When Sr4Te3 (R-3m, No. 166) (under 2 GPa pressure) is calculated with DFT-PBEsol, the V/N is 37 Å³/atom.

We ran MACE-MPA-0 (machine-learned potential) on LaBiTiAlO6 (R3, No. 146) and found that its V/N is 12 Å³/atom.

We ran DFT-r2SCAN on Ge (P42/mnm) and found that its V/N is 26 Å³/atom. In the lab, Ge (Fd-3m) shows a volume of 22.63 Å³/atom (298 K, diffraction).

We ran DFT-r2SCAN on La2PtPdP2 (P-6m2, No. 187) and found that its V/N is 21 Å³/atom.

When Mg5ZnO6 (P-4m2, No. 115) is calculated with r2SCAN+D3(BJ), the V/N is 14 Å³/atom.

We ran r2SCAN+D3(BJ) on ZrSSe (P21/m) (+1.5% biaxial strain in the (100) plane) and found that its V/N is 25 Å³/atom.

When SrPb2Te3 (P-3m1, No. 164) is calculated with B3PW91, the V/N is 36 Å³/atom.

We ran DFT-HSE06 on MoPt2-type VNi2 (-1.6% (010) biaxial strain) and found that its V/N is 11 Å³/atom. As measured, unstrained VNi2 (Immm) has a volume of 11.57 Å³/atom (diffraction).

We ran PET-OMat-S (machine-learned potential) on Rb3AlH6 (Fm-3m, No. 225) and found that its V/N is 18 Å³/atom.

When Ti4Bi2Sb5As (Amm2, No. 38) (+1.2% (010) biaxial strain) is calculated with DFT-PBEsol, the V/N is 21 Å³/atom.

When Ta2TiWSi4 (Pmm2) is calculated with DFT-r2SCAN, the V/N is 15 Å³/atom.

When BeTe (P42/mnm) is calculated with PET-OMat-S (machine-learned potential), the V/N is 24 Å³/atom.

When IrCo3Al4 (P4/mmm, No. 123) is calculated with mBEEF, the V/N is 12 Å³/atom.

We ran SevenNet-0 (machine-learned potential) on RuRh2Zn (I-4m2, No. 119) and found that its V/N is 14 Å³/atom.

When Y4Fe4B3C (I4mm, No. 107) is calculated with r2SCAN+rVV10, the V/N is 15 Å³/atom.

When ZrVSe3Te (P3m1, No. 156) is calculated with rVV10, the V/N is 25 Å³/atom.

When Ga4AlBN6 (R3, No. 146) is calculated with mBEEF, the V/N is 10 Å³/atom.

When CdGePSb (I212121, No. 24) is calculated with DFT-r2SCAN, the V/N is 27 Å³/atom.

We ran MACE-MPA-0 (machine-learned potential) on TiV4W (F-43m) and found that its V/N is 15 Å³/atom.

When Sb5AlN3P3 (P3m1) is calculated with DFT-r2SCAN, the V/N is 25 Å³/atom.

We ran HSE06+D3 on Cu2SnBr6 (R-3) (at 4 GPa) and found that its V/N is 24 Å³/atom.

We ran optB88-vdW on HfZrTiS6 (P312, No. 149) and found that its V/N is 21 Å³/atom.

We ran DFT-PBEsol on RbCuSeTe2 (C2/c, No. 15) and found that its V/N is 29 Å³/atom.

We ran r2SCAN+D3(BJ) on BaB2GeO6 (R-3, No. 148) (under uniaxial strain of -0.75% in the [0001] direction) and found that its V/N is 12 Å³/atom.